Q: What does PBE give for PdNiSi<sub>2</sub> [P2<sub>1</sub>/m]?
A: The mean first-shell distance at the Si site is 2.469 Å.

Q: What does PET-OMat-S (machine-learned potential) give for TaRuCo2 [P4/mmm]?
A: The bulk modulus B<sub>0</sub> is 235 GPa.

Task: estimate the r2SCAN+D3(BJ)-ATM result for AuGaF<sub>4</sub> [Cmmm].
Answer: atomic volume 14.7 A^3/atom

Q: What does vdW-DF give for Ni<sub>2</sub>CoPd [P-6m2]?
A: The DOS near E<sub>F</sub> (about ±0.2 eV) is 1.272 states/eV per atom, the mean Fermi velocity ⟨v<sub>F</sub>⟩ is 2.658 10⁵ m/s, the spin polarisation in the vicinity of the Fermi level is -72.25 % and the maximum local spin moment is 1.738 Bohr magnetons.

Q: What does PBE give for cubic terbium cobalt phosphide TbCo4P12 [Im-3]?
A: The enthalpy of formation is -0.55 eV atom⁻¹.

Task: estimate the PBE result for tetragonal MnNi4C2Si [I4/mcm].
Answer: lattice constant a 5.168 Å and cell parameter along the c axis 11.68 Å

Task: estimate the PBE+D3 result for BiSbTe<sub>3</sub> [P2/m] (uniaxially strained by +1% along [010]) (remark: doubtful).
Answer: strain energy 0.550 meV/atom

Task: estimate the PBEsol result for Cd<sub>4</sub>Se<sub>3</sub>Te [P3m1] (uniaxially strained by -1.5% along [0001]) (remark: without LO-TO splitting).
Answer: maximum zone-center phonon frequency (no LO-TO splitting) 194 1/cm

Task: estimate the PBE result for TaVS<sub>5</sub> [I4mm] (using the TaNbS<sub>5</sub> cell parameters).
Answer: DOS near E<sub>F</sub> (about ±0.2 eV) 0.548 states/eV per atom, spin polarisation in the vicinity of the Fermi level 42.32 % and maximum local spin moment 0.824 Bohr magnetons

Q: What does PBE give for Cd<sub>2</sub>SeTe [R3m] (ε<sub>biax</sub> = +2% in the (0001) plane)?
A: The lattice constant a is 4.624 Å, the cell parameter along the c axis is 21.86 Å, the density ρ is 5.311 g/cm^3, the average distance from each atom to its closest neighbor is 2.747 Å, the shortest Te nearest-neighbour distance is 2.848 Å and the maximum first-shell bond length around tellurium is 2.864 Å.

Q: What does PBE give for zeta phase FeZn<sub>13</sub>?
A: The lattice constant a is 10.73 Å, the lattice constant b is 7.617 Å, the cell parameter along the c axis is 5.108 Å, the density ρ is 7.345 g/cm^3, the average distance from each atom to its closest neighbor is 2.577 Å and the lattice angle β of the conventional cell is 101.1 degrees.
Measurements on FeZn13 (C2/m) find a = 13.424, b = 7.608, c = 5.061 Å (on the paper's own axes) and a density of 7.18 g/cm³ (monoclinic).

Task: estimate the PET-OMAD-S (machine-learned potential) result for In<sub>2</sub>Al<sub>5</sub> [C2/m] (ε<sub>biax</sub> = +0.5% in the (100) plane).
Answer: atomic volume 19.4 A^3/atom

Task: estimate the PBE result for silicon carbide [P6<sub>3</sub>/mmc] (remark: doubtful: it includes the strain energy of another functional's geometry).
Answer: enthalpy of formation 0.52 eV atom⁻¹
As measured, SiC (phase not stated) has a formation enthalpy of -65.3 kJ/mol (298 K, marked uncertain).

Q: What does r2SCAN give for a sheet of WMoSe3Te?
A: The electron effective mass m* is 0.48 m₀.

Q: What does MACE-MPA-0+D3(BJ) (machine-learned potential) give for 2H-WSSe [P6<sub>3</sub>mc]?
A: The bulk modulus B<sub>0</sub> is 60 GPa.

Q: What does GW (G0W0 from PBE) give for SnGeSi<sub>6</sub> [R3m]?
A: The calculated bandgap is 0.58 eV.

Q: What does PBE+D3(BJ) give for ZrPtS<sub>4</sub> [P2/m]?
A: The m<sub>h</sub>* (harmonic average over directions) is 0.530 m₀, the shear modulus (VRH average) is 25.65 GPa, the aggregate Young's modulus Y (VRH) is 63.87 GPa and the isotropic Poisson ratio (VRH) is 0.245.

Task: estimate the PET-OMAD-S (machine-learned potential) result for Cd<sub>6</sub>S<sub>5</sub>Se [P-3m1].
Answer: lowest q = 0 optical phonon frequency ν<sub>opt</sub> (minus sign if imaginary) 39.26 1/cm

Q: What does PBEsol give for germanium monosulfide [P6<sub>3</sub>mc] (P = 2 GPa)?
A: The ΔH relative to the NaCl-type structure is 230.5 meV/atom.

Task: estimate the B3LYP result for In<sub>6</sub>SbAs<sub>5</sub> [P3m1] (remark: doubtful: the run may have ended in a false, metastable or unconverged electronic or spin state).
Answer: calculated lowest direct band-gap energy E<sub>dir</sub> 0.553 eV

Task: estimate the PBE+D3(BJ) result for ZrTi2SSe5 [P3m1].
Answer: atomic volume 21.3 A^3/atom

Task: estimate the rigid-ion Morse (force field) result for Li<sub>2</sub>MnO<sub>2</sub> [P-3m1] (uniaxially strained by +1% along [0001]).
Answer: atomic volume 9.4 A^3/atom
In experiments on unstrained Li2MnO2 (P-3m1), the volume is 9.38 Å³/atom (diffraction).

Q: What does PET-MAD-S 1.6 (machine-learned potential) give for cubic perovskite barium zirconate?
A: The bulk modulus B<sub>0</sub> is 153 GPa.

Task: estimate the PBE result for NaLi<sub>2</sub>F<sub>3</sub> [I4/mmm] (remark: doubtful).
Answer: m<sub>h</sub>* (harmonic average over directions) 2.362 m₀

Q: What does PET-OMat-S (machine-learned potential) give for NiCd<sub>4</sub> [Im-3m] (remark: without LO-TO splitting)?
A: The maximum zone-center phonon frequency (no LO-TO splitting) is 217 1/cm.

Q: What does PBEsol give for Hg<sub>4</sub>STe<sub>3</sub> [Pmm2]?
A: The enthalpy of formation is -0.13 eV atom⁻¹.

Q: What does SevenNet-0 (machine-learned potential) give for PdNi<sub>3</sub>Si<sub>8</sub> [Cmmm] (remark: without LO-TO splitting)?
A: The maximum zone-center phonon frequency (no LO-TO splitting) is 328 1/cm.

Task: estimate the LDA result for germanium tetrabromide [P-43m] (biaxially strained by +4.5% in the (001) plane, cell otherwise fixed) (remark: doubtful).
Answer: m<sub>h</sub>* (harmonic average over directions) 2.216 m₀

Task: estimate the HSE06@PBE result for HfSiC<sub>2</sub> [P6<sub>3</sub>mc].
Answer: calculated bandgap 1.75 eV

Task: estimate the AM05 result for TiMoN<sub>2</sub>F<sub>4</sub> [Amm2] (remark: doubtful).
Answer: electron effective mass m* 0.61 m₀

Q: What does PBEsol give for β-tridymite silica [P6<sub>3</sub>/mmc] (ε<sub>biax</sub> = +1.2% in the (0001) plane)?
A: The out-of-plane strain normal to (0001) is -0.870 %.

Q: What does PET-OMAD-S (machine-learned potential) give for AgI [F-43m] (+3% biaxial strain in the (001) plane)?
A: The atomic volume is 33.9 A^3/atom.
In experiments on unstrained AgI (F-43m), the volume is 34.31 Å³/atom (diffraction).